Relaxed structures from a DFT study of interstitial Au in LaAlO3 (R-3c)

They can include metastable forms and reference structures, such as a clean host or a free molecule. Learned potentials proposed many of the starting structures, and made any amorphous part.

A periodic cell (Al40AuLa40O120, charge +3), relaxed in r2SCAN:
201
Lattice="-2.6844 -4.6495 13.1107 8.0532 7.7492 8.7405 -13.4219 1.5498 4.3702" pbc="T T T"
O 1.433 2.417 3.243
La -5.404 0.01 3.335
O -2.8 -0.013 3.317
La 0.038 0.017 3.299
O -1.251 2.186 3.283
Al -8.051 1.552 4.379
Al -2.689 1.553 4.368
O -4.122 0.917 5.448
O -2.571 3.119 5.424
La -0.034 3.084 5.442
O 2.804 3.114 5.424
La -2.676 -1.54 5.496
O -6.796 0.661 5.49
O -1.429 0.683 5.498
O -9.477 0.908 5.457
O 1.254 0.915 5.458
La -5.368 3.106 5.464
Al 2.628 4.603 6.456
Al -10.731 0.006 6.569
Al -5.374 0.006 6.56
Al -0.004 -0.002 6.553
O -1.263 -0.915 7.645
O -9.312 -0.676 7.618
O -3.938 -0.665 7.605
La -8.05 1.544 7.647
La -2.703 1.545 7.636
O 4.1 3.858 7.553
O -6.622 3.988 7.622
O -1.267 3.957 7.591
O -6.63 -0.91 7.655
O -10.848 1.531 7.687
O -5.492 1.537 7.668
O -0.116 1.515 7.675
O -9.297 3.733 7.663
O -3.941 3.743 7.654
O 1.421 3.748 7.692
Al -8.058 -1.542 8.743
Al -2.688 -1.527 8.738
Al -10.729 3.097 8.744
Al -5.367 3.099 8.732
Al -0.078 3.054 8.706
Au 4.028 5.425 8.741
O -4.112 -2.144 9.82
O -13.305 0.022 9.799
La -10.732 0.002 9.83
O -7.939 0.023 9.808
La -5.38 0.028 9.822
O -2.56 0.016 9.808
La -0.017 -0.026 9.838
O -1.462 2.432 9.807
O -6.801 2.462 9.818
La -8.013 4.642 9.776
La -2.685 4.639 9.829
O -0.043 4.649 9.837
O -5.251 4.651 9.808
O 1.27 7.071 9.832
O 6.636 7.102 9.789
O -1.413 -2.408 9.859
O -9.487 2.233 9.883
O -4.125 2.223 9.869
O 1.203 2.203 9.913
O -1.422 6.902 9.869
O 3.957 6.992 9.929
La 2.194 4.326 10.239
Al -5.37 -3.007 10.898
Al -2.702 1.536 10.913
Al -8.056 1.552 10.922
Al -5.297 6.156 10.895
Al -0.069 6.243 10.957
Al 5.429 6.246 11.026
O -3.884 -3.752 11.939
O -0.122 -1.565 12.044
La -13.383 -1.529 11.986
La -8.056 -1.512 12.006
La -2.665 -1.523 12.014
O -9.314 0.64 12.027
O 1.431 0.596 12.032
O -3.948 0.65 12.025
O -12 0.862 11.984
O -6.63 0.872 11.982
O -1.269 0.859 11.992
La -10.76 3.062 12.022
O -8.166 3.066 12.045
La -5.347 3.08 12.009
O -2.783 3.074 12.048
O -6.635 5.329 12.02
O 4.076 5.28 12.002
O -3.943 5.498 11.983
O -0.114 7.748 12.045
O -5.322 7.751 12.015
La -2.68 7.764 12.023
O -10.85 -1.576 12.05
O -5.481 -1.561 12.054
La -0.162 3.033 12.143
O 2.515 3.022 12.131
O -1.293 5.321 12.057
O 1.347 5.509 12.069
Al -10.735 -0.008 13.115
Al -5.368 0.008 13.107
Al 0.007 -0.022 13.113
Al -8 4.533 13.108
Al -2.702 4.657 13.122
Al 2.684 4.654 13.199
La -10.757 -3.08 14.216
O -7.936 -3.065 14.177
La -5.343 -3.062 14.2
O -2.565 -3.064 14.177
O -9.473 -0.872 14.24
O -4.104 -0.861 14.238
O -12.155 -0.649 14.197
O -6.789 -0.64 14.195
O -1.418 -0.634 14.207
La -8.046 1.513 14.216
La -2.72 1.53 14.236
La 2.682 1.532 14.201
O -10.622 1.561 14.169
O -5.253 1.576 14.172
O 0.121 1.568 14.174
O -1.432 3.768 14.241
O 3.953 3.781 14.234
O -9.501 4.014 14.215
O -4.117 4.009 14.193
O 1.255 4.023 14.248
O -7.929 6.206 14.193
La -5.307 6.211 14.202
O -2.602 6.22 14.192
La -0.028 6.202 14.229
O 2.815 6.224 14.188
O -6.794 3.787 14.251
O -4.098 8.444 14.261
Al -8.047 -1.551 15.3
Al -13.402 -1.534 15.309
Al -2.676 -1.547 15.299
Al -10.733 3.008 15.324
Al -5.369 3.101 15.299
Al -0.002 3.1 15.32
O -6.616 -2.232 16.339
O -6.619 7.061 16.34
O -9.301 -2.462 16.404
O -14.641 -2.43 16.416
O -11.978 -2.222 16.353
La -10.725 -0.028 16.399
O -8.165 -0.023 16.414
La -5.371 -0.002 16.392
O -2.798 -0.021 16.422
La -0.005 -0.009 16.355
O -6.625 2.183 16.387
O -1.254 2.178 16.399
O -9.307 2.412 16.361
O -3.939 2.426 16.355
O 1.419 2.42 16.359
La -8.056 4.629 16.419
O -5.494 4.631 16.414
O -0.139 4.625 16.438
O 5.25 4.632 16.418
La -2.692 4.652 16.404
La 2.689 4.666 16.39
O -3.945 6.842 16.4
Al 2.688 1.546 17.393
Al -16.025 -3.053 17.516
Al -8.045 1.542 17.479
Al -2.684 1.552 17.484
Al -5.366 6.198 17.479
O -7.912 3.125 18.524
O -2.556 3.118 18.549
La 0.006 3.122 18.543
O 2.858 3.178 18.461
La -13.399 -1.544 18.586
O -10.611 -1.536 18.555
O -12.165 0.666 18.617
O -6.791 0.676 18.604
O -1.43 0.69 18.622
O -9.474 0.91 18.567
O -4.105 0.908 18.563
O 1.296 0.92 18.59
La -5.36 3.097 18.559
O -4.111 5.323 18.608
O 1.256 5.338 18.602
O -6.796 5.572 18.564
O -1.425 5.566 18.575
Al -8.049 4.649 19.642
Al -10.729 -0.005 19.662
Al -5.372 -0.006 19.653
Al -2.681 4.649 19.663
La 3.178 1.875 20.354
La -8.023 1.548 20.733
O -9.305 3.727 20.714
O 1.451 3.736 20.748
O -6.618 3.982 20.721
O -1.256 3.963 20.713
O -10.866 1.526 20.775
O -5.449 1.531 20.77
La -2.744 1.539 20.761
O -0.121 1.544 20.769
O -3.932 3.741 20.77
Al -5.349 3.093 21.841
Al -0.05 3.216 21.855
La -7.888 4.717 22.819
O -9.397 2.241 22.893
O -6.757 2.429 22.905
O -5.268 4.677 22.915

A periodic cell (Al40AuLa40O120, charge +1), relaxed in r2SCAN:
201
Lattice="-2.6844 -4.6495 13.1107 8.0532 7.7492 8.7405 -13.4219 1.5498 4.3702" pbc="T T T"
La -5.377 -0.001 3.29
O -2.799 -0.008 3.302
La 0.022 0.015 3.304
O -1.264 2.2 3.291
O 1.413 2.459 3.271
Al -8.051 1.549 4.375
Al -2.688 1.54 4.368
Al -13.349 1.579 4.406
La -0.025 3.086 5.44
La -2.671 -1.54 5.477
O -6.794 0.648 5.472
O -1.416 0.645 5.479
O -9.472 0.895 5.451
O -4.113 0.896 5.451
O 1.261 0.901 5.453
O -7.918 3.096 5.469
La -5.372 3.093 5.462
O -2.567 3.086 5.455
O 2.806 3.105 5.454
Al 2.616 4.671 6.488
Al -10.728 0.01 6.572
Al -5.376 0.004 6.556
Al 0.008 0.007 6.569
O 4.097 3.832 7.543
O -9.31 -0.629 7.645
O -3.951 -0.644 7.635
La -2.705 1.547 7.636
O -5.509 1.554 7.645
O -0.142 1.556 7.64
O -6.633 4.004 7.643
O -1.294 3.978 7.619
O -6.635 -0.893 7.656
O -1.27 -0.893 7.658
O -10.861 1.566 7.655
La -8.054 1.56 7.653
O -9.314 3.757 7.665
O -3.955 3.755 7.661
O 1.397 3.794 7.697
Al -8.061 -1.535 8.739
Al -2.691 -1.527 8.74
Al -10.737 3.11 8.747
Al -5.374 3.101 8.738
Al -0.079 3.069 8.706
Au 4.025 5.444 8.757
O -1.411 -2.431 9.838
O -4.107 -2.159 9.826
La -10.729 0.018 9.843
O -7.92 0.012 9.838
La -5.382 0.023 9.824
O -2.55 -0.004 9.837
La -0.012 -0.014 9.835
O -4.119 2.196 9.842
O -6.795 2.45 9.822
O -1.453 2.411 9.803
O -5.24 4.633 9.842
La -2.688 4.638 9.828
La -8.05 4.651 9.827
O -1.432 6.876 9.847
O 1.26 7.048 9.816
O 6.651 7.053 9.788
O -13.241 -0.015 9.891
O -9.476 2.219 9.858
O 1.222 2.194 9.881
O -0.048 4.623 9.871
O 3.954 7.053 9.962
La 2.222 4.349 10.21
Al -5.383 -3.017 10.894
Al -2.704 1.535 10.913
Al -8.052 1.56 10.932
Al -5.3 6.16 10.906
Al -0.07 6.239 10.946
Al 5.438 6.18 11.002
O -3.913 -3.746 11.973
La -13.398 -1.528 11.997
O -10.918 -1.501 11.985
La -8.063 -1.518 12.019
O -5.514 -1.543 12.012
La -2.675 -1.536 12.019
O -0.138 -1.545 12.016
O 1.418 0.609 12.028
O -9.318 0.662 12.033
O -3.954 0.655 12.024
O -12.007 0.941 12.045
O -6.626 0.904 12.02
O -1.278 0.882 12.016
La -10.727 3.12 12.02
O -8.172 3.091 12.026
La -5.364 3.084 12.025
O -2.793 3.095 12.009
O 4.071 5.286 12.014
O -6.63 5.352 12.034
O -3.939 5.524 12.007
O -5.325 7.776 11.981
La -2.684 7.763 12.025
O -0.129 7.765 12.012
La -0.148 3.041 12.129
O 2.499 3.028 12.119
O -1.295 5.336 12.06
O 1.35 5.524 12.071
Al -10.747 0.015 13.113
Al -5.363 -0.013 13.112
Al 0.003 -0.023 13.114
Al -2.696 4.655 13.122
Al -7.986 4.588 13.156
Al 2.687 4.65 13.191
La -10.746 -3.082 14.199
O -7.949 -3.078 14.188
La -5.383 -3.12 14.202
O -2.546 -3.107 14.216
O -9.487 -0.897 14.207
O -4.102 -0.941 14.178
O -12.157 -0.655 14.199
O -6.792 -0.659 14.192
O -1.418 -0.658 14.196
O -10.599 1.544 14.212
La -8.048 1.52 14.204
O -5.189 1.501 14.239
La -2.712 1.528 14.228
La 2.681 1.532 14.201
O 0.135 1.551 14.191
O -6.754 3.619 14.159
O -1.419 3.74 14.203
O 3.958 3.756 14.219
O -9.484 3.994 14.231
O -4.096 3.974 14.189
O 1.262 4.012 14.238
La -5.314 6.199 14.223
O -2.558 6.193 14.233
La -0.018 6.205 14.223
O 2.825 6.206 14.208
O -4.08 8.419 14.233
O -7.644 6.005 14.466
Al -8.059 -1.558 15.291
Al -2.695 -1.555 15.285
Al -13.407 -1.535 15.311
Al -10.728 3.015 15.331
Al -5.363 3.082 15.297
Al -0.005 3.104 15.312
O -2.87 0.017 16.332
O -14.659 -2.41 16.421
O -9.316 -2.448 16.403
O -11.991 -2.196 16.381
O -6.634 -2.226 16.362
La -10.727 -0.022 16.4
O -8.187 -0.013 16.387
La -5.381 -0.019 16.382
La -0.016 -0.009 16.377
O -6.627 2.192 16.405
O -1.274 2.202 16.386
O -9.317 2.424 16.398
O 1.408 2.446 16.372
O -3.95 2.483 16.405
La -8.041 4.627 16.41
O 5.23 4.648 16.403
O -5.526 4.67 16.359
La -2.689 4.654 16.401
O -0.16 4.665 16.381
La 2.684 4.668 16.389
O -3.938 6.864 16.418
O -6.604 7.183 16.488
Al 2.678 1.551 17.398
Al -8.048 1.536 17.484
Al -2.697 1.542 17.468
Al -5.36 6.206 17.496
O -1.45 0.562 18.474
O -4.116 0.885 18.547
O 2.867 3.171 18.473
La -13.406 -1.547 18.588
O -12.159 0.643 18.588
O -6.798 0.632 18.579
O -9.474 0.893 18.568
O 1.296 0.915 18.576
O -7.897 3.085 18.581
La -5.368 3.093 18.562
O -2.531 3.078 18.605
La -0.016 3.122 18.554
O -4.107 5.266 18.559
O 1.26 5.324 18.565
O -6.782 5.548 18.579
O -1.431 5.558 18.557
Al -10.734 -0.003 19.669
Al -5.382 -0.01 19.651
Al -8.052 4.646 19.651
Al -2.694 4.667 19.666
La 3.142 1.84 20.376
O -0.411 1.739 20.494
La -8.039 1.545 20.74
O -5.497 1.556 20.732
La -2.742 1.551 20.741
O -9.319 3.739 20.723
O 1.426 3.753 20.732
O -10.883 1.546 20.753
O -3.961 3.777 20.775
O -6.638 4.009 20.761
O -1.303 4.127 20.799
Al -5.36 3.095 21.843
Al -0.073 3.169 21.807
La -7.91 4.709 22.834
O -9.405 2.224 22.888
O -6.761 2.413 22.904
O -5.265 4.655 22.955

A periodic cell (Al40AuLa40O120, charge -1), relaxed in r2SCAN:
201
Lattice="-2.6844 -4.6495 13.1107 8.0532 7.7492 8.7405 -13.4219 1.5498 4.3702" pbc="T T T"
O 1.4 2.318 3.176
O -2.762 -0.053 3.311
La 0.003 -0.032 3.271
O -1.275 2.192 3.276
Al -2.743 1.518 4.342
Al -8.064 1.545 4.38
La -0.181 3.005 5.285
O 2.826 3.078 5.294
O -4.138 0.894 5.421
O -2.675 3.132 5.37
O -6.817 0.736 5.549
O -1.459 0.735 5.529
O -9.504 0.932 5.465
O 1.218 0.875 5.47
La -5.386 3.092 5.452
Al -5.377 0.001 6.533
Al -10.736 0.012 6.556
Al -0.026 -0.029 6.568
Al -2.715 4.63 6.559
Al 2.97 5.269 6.608
Au 1.554 3.507 7.324
O -3.927 -0.737 7.54
O -6.622 3.907 7.533
O 4.199 4.155 7.544
O -1.26 -0.984 7.634
O -9.31 -0.704 7.578
La -8.045 1.563 7.644
O -9.296 3.705 7.636
O -1.363 3.843 7.61
O -6.611 -0.873 7.663
O -10.836 1.484 7.73
O -5.417 1.509 7.688
La -2.727 1.543 7.653
O -3.983 3.754 7.654
La 5.602 6.262 7.707
O -0.216 1.368 7.835
O 2.033 5.798 8.189
Al -2.676 -1.561 8.723
Al -8.034 -1.51 8.713
Al -10.757 3.06 8.745
Al -5.395 3.1 8.731
Al -0.166 3.007 8.87
O -4.093 -2.211 9.755
La -10.74 -0.061 9.795
O -13.381 0.042 9.751
O -7.975 0.018 9.788
La -5.355 -0.006 9.816
O -2.646 0.037 9.772
O -6.823 2.448 9.769
La -8.132 4.707 9.819
O -5.321 4.683 9.776
La -2.718 4.657 9.84
O -0.037 4.65 9.832
O 3.957 6.902 9.839
O 6.663 7.093 9.816
O -1.428 -2.36 9.928
La -0.015 -0.048 9.856
O -9.49 2.178 9.89
O -4.157 2.274 9.926
O -1.536 2.451 9.868
O -1.463 6.927 9.919
O 1.144 2.214 10.03
La 2.677 4.6 9.957
O 1.2 7.201 9.969
Al -5.328 -3.045 10.918
Al -8.008 1.531 10.888
Al -2.704 1.556 10.95
Al -5.349 6.196 10.909
Al -0.027 6.194 10.949
Al 5.365 6.193 10.916
O -3.876 -3.825 11.908
O -11.979 0.726 11.923
O -1.223 0.806 11.922
O -6.591 0.869 11.925
O -3.93 5.463 11.928
La 2.649 7.746 11.944
La -8.011 -1.607 12.033
La -2.673 -1.531 12.003
O -5.229 -1.432 11.951
La -10.591 2.75 12.031
O -8.117 3.109 12.015
La -5.377 3.118 12.002
La -0.023 3.104 12.045
O 4.109 5.304 12.045
O 1.413 5.447 11.962
La -2.681 7.753 12.019
O -10.721 -1.632 12.075
O -9.268 0.645 12.076
O 1.489 0.609 12.094
O -3.885 0.733 12.103
O 2.664 3.031 12.09
O -2.742 3.076 12.094
O -6.588 5.335 12.073
O -1.267 5.316 12.066
O -5.316 7.724 12.075
O -0.109 7.69 12.142
Al -10.727 -0.089 13.132
Al -5.331 0.032 13.086
Al 0.016 -0.007 13.12
Al 2.679 4.644 13.127
Al -8.069 4.689 13.095
Al -2.688 4.658 13.107
O -2.639 -3.036 14.121
O -6.782 -0.701 14.11
O 0.046 1.595 14.13
O -9.532 3.969 14.107
O 1.24 3.99 14.141
O 2.728 6.234 14.145
O -8.081 -3.088 14.188
La -5.374 -3.063 14.203
O -12.173 -0.699 14.161
O -1.439 -0.652 14.157
O -10.708 1.533 14.162
La -8.014 1.529 14.211
La 2.683 1.532 14.2
O -5.351 1.59 14.153
La -2.67 1.555 14.204
O -4.131 4.008 14.185
O -7.959 6.202 14.209
La -5.357 6.2 14.212
La 0.005 6.207 14.197
La 5.354 6.189 14.192
O -2.639 6.25 14.152
O -9.481 -0.827 14.304
O -4.11 -0.775 14.317
O -6.829 3.805 14.277
O -1.447 3.838 14.275
O 3.934 3.839 14.289
O -4.115 8.496 14.307
Al -13.409 -1.568 15.299
Al -8.057 -1.576 15.283
Al -2.672 -1.549 15.26
Al -10.752 3.07 15.302
Al -5.374 3.094 15.289
Al 0.011 3.107 15.252
O -9.262 2.364 16.248
O -11.976 -2.302 16.292
O -6.626 -2.287 16.284
O -3.939 2.325 16.285
O 1.468 2.423 16.258
O -6.616 7.022 16.312
O -14.632 -2.432 16.44
O -9.306 -2.441 16.441
O -13.433 -0.049 16.447
La -10.732 -0.028 16.386
O -8.044 -0.037 16.394
La -5.386 0.016 16.367
La 0.002 -0.039 16.439
O -6.606 2.209 16.421
O -1.258 2.242 16.377
La -8.053 4.638 16.38
O -5.413 4.597 16.449
La -2.701 4.642 16.354
O 5.33 4.586 16.441
O -0.042 4.678 16.352
La 2.713 4.663 16.383
O -3.937 6.831 16.407
O -2.679 -0.055 16.478
Al 2.724 1.578 17.443
Al -16.052 -3.066 17.487
Al -8.05 1.544 17.459
Al -2.659 1.563 17.495
Al -5.378 6.195 17.483
O 1.337 0.748 18.271
La -0.039 3.257 18.388
O -10.693 -1.508 18.496
O -9.482 0.856 18.466
O -8.023 3.132 18.497
O -2.724 3.18 18.46
O 2.79 3.178 18.489
O -6.81 5.533 18.528
O -1.416 5.511 18.511
La -13.409 -1.534 18.579
O -6.792 0.74 18.637
O -4.079 0.847 18.562
La -5.37 3.091 18.568
O 1.285 5.41 18.612
O -12.186 0.723 18.679
O -1.292 0.933 18.682
O -4.121 5.413 18.675
Al -10.73 -0.008 19.642
Al -8.051 4.641 19.651
Al -2.68 4.624 19.665
O 0.879 2.233 20.153
O -1.24 3.842 20.635
O -6.612 3.906 20.646
O -10.682 1.525 20.716
La -8.068 1.537 20.754
O -5.447 1.504 20.802
La -2.798 1.539 20.79
O -9.276 3.758 20.773
O -3.953 3.764 20.787
La -5.364 6.171 20.758
O 1.527 4.243 21.007
Al 0.054 3.012 21.724
Al -5.39 3.1 21.851
O -6.805 2.431 22.894
La -8.039 4.663 22.919
O -5.358 4.681 22.883
O -9.448 2.299 23.017
La -2.649 4.608 22.95

A periodic cell (Al40AuLa40O120, atomic moments summing to 0.8 μB), relaxed in r2SCAN:
201
Lattice="-2.6844 -4.6495 13.1107 8.0532 7.7492 8.7405 -13.4219 1.5498 4.3702" pbc="T T T"
O -2.485 0.205 3.057
La -5.629 0.272 3.165
O 1.451 2.442 3.246
La 0.028 0.05 3.276
O -1.218 2.342 3.375
Al -8.109 1.581 4.401
Al -2.672 1.561 4.355
O -9.5 0.876 5.419
O -4.107 0.901 5.413
O 1.271 0.9 5.428
O -6.802 0.7 5.473
O -1.395 0.695 5.531
O -7.98 3.092 5.488
La -5.355 3.105 5.483
O -2.601 3.103 5.469
La -0.003 3.112 5.461
O 2.804 3.111 5.458
La -2.367 -1.539 5.853
Al -5.347 0 6.539
Al 2.684 4.655 6.533
Al -10.726 0.002 6.565
Al 0.082 0.055 6.588
O -9.279 -0.647 7.61
O -3.886 -0.632 7.644
O -5.454 1.564 7.626
O -6.61 3.981 7.62
O -1.256 3.977 7.598
O 4.112 3.999 7.62
La 5.386 6.202 7.592
O -6.616 -0.83 7.733
La -8.04 1.542 7.655
O -10.814 1.558 7.655
La -2.686 1.595 7.656
O -0.088 1.561 7.661
O -9.288 3.752 7.703
O -3.931 3.774 7.685
O 1.424 3.764 7.657
O -1.181 -0.875 7.78
Al -8.054 -1.539 8.746
Al -5.369 3.098 8.741
Al -0.007 3.095 8.738
Al -2.696 -1.55 8.836
Al -10.717 3.107 8.751
O 6.684 7.113 9.628
La 2.635 4.675 9.724
O -4.15 -2.195 9.784
La -10.717 0.017 9.834
La -5.385 0.006 9.825
O -6.804 2.437 9.796
O -1.452 2.433 9.796
La -8.054 4.644 9.837
O -5.248 4.643 9.826
La -2.693 4.655 9.831
O 0.062 4.661 9.794
O 3.999 6.888 9.802
O 1.267 7.084 9.804
O -1.459 -2.464 9.899
O -13.312 0.006 9.875
O -7.958 0.002 9.856
O -2.583 -0.01 9.871
La 0.001 0.001 9.865
O -9.482 2.216 9.882
O -4.124 2.199 9.852
O 1.24 2.215 9.866
O -1.429 6.875 9.868
Al 5.588 6.291 10.71
Al -5.366 -3.086 10.908
Al -2.71 1.54 10.926
Al -8.053 1.557 10.933
Al -5.365 6.19 10.912
Al -0.011 6.169 10.926
Al 2.631 1.506 10.959
O 3.706 4.295 11.683
O -3.899 -3.721 11.94
O 1.377 0.42 11.948
O -10.854 -1.552 12.04
La -8.046 -1.536 12.005
O -5.484 -1.523 11.996
La -2.696 -1.534 12.042
O -11.949 0.907 11.986
O -6.619 0.914 11.99
O -1.283 0.866 11.996
O -8.164 3.109 12.027
La -5.372 3.101 12.014
O -2.81 3.105 12
La -0.121 3.07 12.019
O -6.61 5.286 12.024
O -1.289 5.337 12.05
O 1.362 5.446 12.007
O -3.937 5.54 11.979
O -5.442 7.743 11.971
La -2.678 7.73 12.019
O -0.077 7.773 12.003
O -0.192 -1.622 12.075
O -9.288 0.655 12.054
O -3.95 0.678 12.057
La -10.71 3.121 12.052
O 2.15 2.717 12.29
Au 4.139 6.106 12.531
Al -10.726 0.021 13.114
Al -5.376 0.019 13.104
Al -0.019 -0.043 13.111
Al 2.49 4.338 13.105
Al -2.697 4.648 13.113
Al -8.049 4.669 13.121
O -4.131 3.98 14.146
O -7.852 6.248 14.134
O -7.984 -3.071 14.198
La -5.36 -3.064 14.168
O -2.581 -3.093 14.213
O -9.492 -0.871 14.226
O -4.12 -0.88 14.228
O -12.184 -0.655 14.186
O -1.443 -0.663 14.185
O -6.803 -0.65 14.15
La 2.648 1.447 14.24
O -5.26 1.547 14.216
La -2.695 1.537 14.209
O 0.091 1.516 14.198
O -10.609 1.558 14.184
La -8.069 1.575 14.196
O -1.477 3.738 14.245
O -6.796 3.759 14.24
O -9.504 3.972 14.18
O 1.144 3.99 14.249
La -5.323 6.19 14.172
O -2.598 6.19 14.218
La 0.036 6.195 14.207
O -4.113 8.408 14.249
O 3.848 3.666 14.269
O 2.626 6.127 14.356
Al -13.444 -1.56 15.321
Al -8.047 -1.475 15.269
Al -2.678 -1.527 15.306
Al -5.341 3.094 15.288
Al -0.026 3.078 15.309
O -6.649 -2.2 16.344
O -6.506 7.126 16.261
O -14.651 -2.492 16.419
O -9.364 -2.314 16.427
O -12.002 -2.221 16.354
La -10.73 -0.027 16.39
O -8.136 0.034 16.365
La -5.354 0 16.39
O -2.763 0.041 16.367
La -0.004 -0.004 16.391
O -6.604 2.229 16.433
O -1.236 2.218 16.437
O -9.321 2.427 16.377
O -3.918 2.446 16.352
O 1.434 2.422 16.364
La -7.934 4.542 16.396
O 5.279 4.638 16.415
O -5.406 4.657 16.381
La -2.674 4.659 16.384
O -0.125 4.653 16.412
La 2.664 4.655 16.355
O -3.877 6.873 16.474
Al -16.068 -3.09 17.437
Al -8.052 1.536 17.486
Al 2.688 1.543 17.479
Al -2.674 1.559 17.474
Al -5.333 6.209 17.465
O -9.477 0.846 18.549
O -4.113 0.89 18.531
O 1.252 0.894 18.542
O -6.803 5.528 18.519
O -1.448 5.563 18.55
La -13.434 -1.551 18.588
O -12.181 0.646 18.631
O -6.798 0.652 18.602
O -1.437 0.662 18.599
O -7.923 3.069 18.591
La -5.354 3.099 18.579
O -2.573 3.105 18.575
La 0.01 3.106 18.562
O 2.796 3.091 18.578
O -4.129 5.311 18.634
O 1.235 5.309 18.605
Al -10.741 -0.025 19.685
Al -5.366 0.002 19.657
Al -8.075 4.616 19.658
Al -2.673 4.653 19.657
La -2.69 1.548 20.743
O -5.455 1.552 20.746
O -0.117 1.572 20.727
O -6.598 3.995 20.712
O -1.248 4.002 20.726
O -10.843 1.525 20.779
La -8.049 1.536 20.76
O -9.276 3.729 20.817
O -3.923 3.765 20.799
O 1.442 3.79 20.78
La -5.308 6.151 20.807
Al -5.37 3.089 21.847
Al 0.018 3.112 21.823
O -6.797 2.423 22.883
La -8.059 4.634 22.937
O -5.256 4.655 22.928
La -2.723 4.673 22.905
O -9.49 2.194 22.974
